Computed values

Ge2SSe, sheet; LDA; calculated electronic band gap 1.0 eV
tetragonal MgAu5P (magnesium gold phosphide) (P4/mmm); HSE06 (remark: doubtful: it includes the strain energy of another functional's geometry); heat of formation -0.1 eV/atom
rhombohedral Mn3WO6 (manganese tungsten oxide) (R-3); r²SCAN+rVV10 (remark: not the ground state); maximum site-projected spin moment 4.479 μ_B; median energy of optical excitations 4.737 eV; vs lab value: Mn3WO6 (Ni3TeO6-type, R3): ordered moment 4.4 μB (for Mn, 5 K, neutron powder diffraction)
Ti2Co (I4/mmm); HSE06; N(E) within ~0.2 eV of EF 0.550 states/eV per atom; spin polarization near EF 13.96 %; maximum site-projected spin moment 1.659 μ_B
monoclinic In4GaAlN3As3 (Cm), pressurized to 5 GPa; rMS-RPBEl; N(E) within ~0.4 eV of EF 0.151 states/eV per atom
monoclinic Ta-Nb-Mo-W compound TaNb2Mo2W6 (Cm), biaxially strained by -3% in the (100) plane, cell otherwise fixed; HSE03; calculated electronic band gap 0.0 eV
monoclinic In2ScAlO6 (indium scandium aluminum oxide) (C2/m); WC; heat of formation -2.5 eV/atom
Mg2Cu3SbO6 (R-3c); r2SCAN; electron effective mass 0.65 m0